Simulation summary

PtSi [Pm-3m] / PBEsol (remark: without LO-TO splitting) / highest zone-center phonon: 116 cm-1
AuNbTi [P4/nmm] / PBEsol+DMFT / calculated band gap: 0.0 eV
ordered Mg₀.₂₅Hg₀.₇₅O [Cmmm] / r2SCAN+D3(BJ) / density of states within about 0.4 eV of the Fermi level: 0.121 states/eV per atom
Al₃N₂As [P3m1] / HSEsol / calculated band gap: 0.0 eV
Cd₃GeI₈ [R-3m], +1% (0001) biaxial strain, out-of-plane dimension fixed / HSE06 / calculated band gap: 2.5 eV
ordered KCl₀.₂I₀.₈ [Immm] / r2SCAN / density: 2.928 g/cm³ / mean distance to the nearest neighbour: 3.409 Å / lattice constant a: 4.875 Å / lattice constant b: 6.979 Å / lattice constant c: 24.62 Å / mean distance from the K site to its 6 nearest neighbours: 3.477 Å
SnInPd₂ [P4/mmm] / LAK (remark: doubtful) / mean Fermi velocity: 8.115 10⁵ m/s
Cd₂HgMgTe₄ [Cm] / AM05 / volume: 35 Å³/atom
Mg4InGaAs2N8 [Pm] / DD-RSH-CAM / calculated smallest direct gap: 3.993 eV
InNb₅ [P4/mmm], under biaxial strain of +2.4% in the (001) plane / HSE06 / volume: 19 Å³/atom
PdNiTcSe₆ [P312] / HSE06 / density of states within about 0.2 eV of the Fermi level: 0.276 states/eV per atom / spin polarisation near the Fermi level: -46.43 % / largest spin moment on one atom: 2.214 μB
ordered W₀.₈Mo₀.₂ [Fmmm], uniaxial [010] strain of +0.8% / PBEsol / lowest optical phonon at the zone centre (negative if imaginary): 80.18 cm⁻¹
WC-type NbN [P-6m2], -3% uniaxial strain along [11-20] / PBEsol (remark: without LO-TO splitting) / highest zone-center phonon: 557 cm-1
calcium magnesium silicide [P4/nmm] / PET-OMAD-S (machine-learned potential) / volume: 23 Å³/atom [observed: CaMgSi (Pnma): volume 22.93 Å³/atom (296 K, diffraction)]
YFeB2O6 [R-3] / PBEsol+U (remark: not the ground state) / largest spin moment on one atom: 4.345 μB
LiTaIrAl [F-43m] / PBEsol / electron effective mass: 0.32 m_e
V4C3 [Cmmm] / vdW-DF2 (remark: doubtful: it includes the strain energy of another functional's geometry) / formation energy: -0.5 eV/atom
HfZrNbN2 [R3m] / MS0 / volume: 13 Å³/atom
Be4Zn2S3Se3 [P3m1] / PBEsol / electron effective mass: 0.42 m_e
ZnO [R3m], +1.5% uniaxial strain along [0001] / HSE06 / calculated band gap: 2.4 eV [observed: unstrained ZnO (wurtzite, P63mc): band gap 3.37 eV (bulk)]
CoLu₂MgO₆ [R-3] / PBEsol / volume: 10 Å³/atom
AgMg₅ [R32], keeping the Mg₅In lattice / PBEsol / resistivity times mean free path, ρλ (along c): 11.00 10⁻¹⁶ Ω m²
Ti2ZnN [P63/mmc], +1% biaxial strain in the (0001) plane / HSE06 / lowest optical phonon at the zone centre (negative if imaginary): 85.87 cm⁻¹
Fr₅HBr₄ [I4/m] / mBEEF / formation energy: -1.7 eV/atom